| compound | symmetry | case | measured | method | remark | result |
|---|---|---|---|---|---|---|
| GaIn2N3 | P3m1, No. 156 | Cd dopant on a Ga site (site 1 of 2), 1/6 substitution | - | DFT-PBE | doubtful: it includes the strain energy of another functional's geometry | substitutional energy 2.57 eV |
| InAuSb2 | P3m1 | neutral In vacancy, 36-atom cell | - | DFT-PBEsol | - | mean density of states in a window of roughly ±0.4 eV centred on EF 0.565 states/eV per atom |
| calcium selenite(110) surface | Pnma, No. 62 | thickness t = 7.8 Å | - | HSE06@PBE | - | computed minimum direct band gap 5.675 eV |
| Al5InSb6 | P2, No. 3 | Hg dopant on an Al site (site 3 of 3), 1/10 substitution | - | PBEsol+D3 | doubtful: it includes the strain energy of another functional's geometry | substitutional energy 0.82 eV |
| Zn3CdTe2Se2 | Cmm2 | - | - | DFT-r2SCAN | - | crystal density 5.528 g/cm³; ⟨dNN⟩ 2.551 Å; a-axis length 8.490 Å; cell parameter along the b axis 8.539 Å; c 5.980 Å; Te–neighbour distance averaged over the 4 closest atoms 2.667 Å |
| disodium selenate | Fddd, No. 70 | - | - | DFT-PBE | doubtful | hole conductivity effective mass (directional harmonic mean) 3.752 m_e |
| Ca3Au3PSb2 | P-6 | S substituting for Sb (next to 6 Au and 3 Ca), 25% S | - | DFT-PBEsol | - | a-axis length 7.250 Å; c 4.286 Å; average distance from the dopant site to its 9 nearest neighbors 2.916 Å; relative variation of the volume per atom -1.122 % |
| Janus SnSSe | P3m1, No. 156 | atomically thin sheet, 2 ML | SnSSe (alloy, P-3m1): band gap = 1.59 eV (nanostructure, diffuse reflectance) | HSE06@PBE | - | computed band-gap energy 1.46 eV |
| CdHg2STe2 | P3m1 | (11-20) surface, 9.1 Å film | - | DFT-HSE06 | - | ionization energy 5.72 eV |
| WTaO4 | P-421m | - | - | DFT (LDA) | - | mean density of states in a window of roughly ±0.4 eV centred on EF 0.383 states/eV per atom |
| Zr2N2ClBr | R3m, No. 160 | atomically thin sheet, layer count 1 | - | PET-OMat-S+D3(BJ) (machine-learned potential) | - | energy of cleavage 0.30 J/m^2 |
| CuAu-type InMg | - | - | a = 4.58 Å (L1_0, face-centred tetragonal cell) | DFT-PBEsol | - | a-axis length 3.204 Å; c 4.368 Å; crystal density 5.151 g/cm³; ⟨dNN⟩ 3.147 Å; separation of the closest pair of atoms 3.147 Å |
| TiHf2S6 | C2/m, No. 12 | neutral Hf vacancy defect, 27-site supercell | - | rev-vdW-DF2 | doubtful: the moment doesn't fit the electron count, so bands are partly filled on this k-mesh | computed largest energy gap near the Fermi level 0.432 eV; computed highest occupied to lowest unoccupied eigenvalue gap 0.000 eV |
| Ba2H6CoO6 | P21/c, No. 14 | Cr dopant on a Co site, 1/4 substitution | - | DFT-PBE | - | a-axis length 6.052 Å; cell parameter along the b axis 6.556 Å; c 10.26 Å; average distance from the dopant site to its 4 nearest neighbors 2.027 Å; relative variation of the volume per atom 1.585 % |
| ordered MgSe0.4Te0.6(100) surface | C2/m, No. 12 | thickness t = 4.6 Å | - | DFT-PBEsol | - | ionization energy 5.42 eV |
| Ga6PSb5 | P1 | neutral Ga-on-Sb antisite (site 5 of 5), 24-atom cell, from the pure elements | - | PBE+D3(BJ) | doubtful: it includes the strain energy of another functional's geometry | formation enthalpy 0.88 eV |